Crystal, Space group, Case, Functional, Remark, Calculated lowest direct bandgap [eV], experiment
Mo2SeS3, -, sheet, DFT-PBE, -, 1.611, -
α-Si₃N₄, P31c, under biaxial strain of +3% in the (11-20) plane, WC, -, 4.573, "unstrained Si3N4 (P31c): optical gap = 5.6 eV (powder, diffuse reflectance edge)"
Ba₂AgO₆I, Fm-3m, external pressure of 3 GPa, hybrid DFT (HSE06), -, 1.052, -
ScYO₃, P3m1, -, HSEsol, -, 5.763, -
InAl₂N₃, Cmc2₁, [001] axis strained uniaxially by -1.5%, r2SCAN+rVV10, -, 2.009, -
AgAuBr2, P3m1, at 0.5 GPa, DFT (LDA), doubtful: the gap is so narrow that the bands may be crossed or inverted, 0.213, -
Ge₄S₂SeTe, Pm, -, HSE06@PBE, -, 1.195, -
Ga₄Al₄As₇Sb, Pm, -, HSE06@PBE, -, 1.160, -
wurtzite GaP, P63mc, +0.75% biaxial strain in the (0001) plane, HSE06@PBE, -, 1.893, "GaP (P63mc): band gap = 2.19 eV (nanostructure, film, 10 K, photoluminescence excitation)"
In2GaAlO6, R3, -, HSE06@PBE, -, 3.933, -
Li3LaPBi, P3m1, -, hybrid DFT (HSE06), -, 1.297, -
rock salt CsBr, -, -, DFT (r2SCAN), -, 4.889, "CsBr (CsCl type, Pm-3m): band gap = 7.3 eV (mostly low-temperature values)"
ordered Ge₀.₅Si₂.₅N₄, Pm, under biaxial strain of -1.2% in the (001) plane, GFN1-xTB (tight binding), -, 4.183, -
KYTi₂O₆, P4/mmm, -, RPBE, -, 2.117, -
Pb2CO3Br2, P4/mbm, at 7.5 GPa, DFT-PBEsol, -, 2.635, -
Hf₂ZrO₆, P-3m1, external pressure of 5 GPa, DFT-PBEsol, -, 3.696, -
Ga₃Al₃P₄As₂, Pmm2, "uniaxial ε_[010] = +2%, ε_⊥ = 0", HSE06@PBE, -, 1.977, -
Ta2O5, Pmm2, -, DFT-PBEsol, -, 2.620, "Ta2O5 (Amm2): band gap = 4.0 eV (powder, diffuse reflectance)"
TaNbO5, Pmm2, -3% uniaxial strain along [001], HSE06@PBE, -, 4.329, -
MoSeS, C2/m, under biaxial strain of -1% in the (100) plane, PBE+D3(BJ), -, 1.267, -
LaAs3O8, Cm, -, HSE06@PBE, -, 4.092, -
ordered Ga₀.₇₅Al₀.₂₅P, Pmm2, [001] axis strained uniaxially by -1%, HSE06@PBE, -, 2.240, -
ScInGa₂O₆, P-3m1, under biaxial strain of -2% in the (0001) plane, hybrid DFT (HSE06), -, 4.119, -
columbite TiO₂, -, [010] axis strained uniaxially by -3%, hybrid DFT (HSE06), -, 4.059, "unstrained TiO2 (anatase, I41/amd): smallest direct gap = 3.98 eV (experiment quoted from earlier work)"
alpha-quartz SiO₂, -, -, revPBE, -, 6.164, "SiO2 (P42/mnm): optical gap = 8.75 eV (single crystal, 290 K, optical absorption threshold)"
CuGaSi₂O₆, C2/c, constrained to the CuAlSi₂O₆ lattice, hybrid DFT (HSE06), -, 3.935, -
ordered Mg₀.₇₅Zn₀.₂₅O, Cmmm, [100] axis strained uniaxially by +1.5%, DFT-PBEsol, -, 3.048, -
Tl₃SbCl₆, Fm-3m, external pressure of 3 GPa, HSE06@PBE, -, 1.226, -
Ga2AlPAs2, Cm, -, HSE06@PBE, -, 2.137, -
Al₂SiO₅, C2/c, -, HSE06@PBE, -, 7.941, "Al2SiO5 (Pnma): band gap = 9.1 eV (single crystal, XPS valence edge plus core-level electron energy loss onset)"
alpha-Al₂S₃, -, under biaxial strain of -1% in the (0001) plane, HSE06@PBE, -, 4.300, unstrained Al2S3 (P61): band gap = 4.1 eV
ZrOS, F-43m, -, DFT-PBE, -, 1.575, -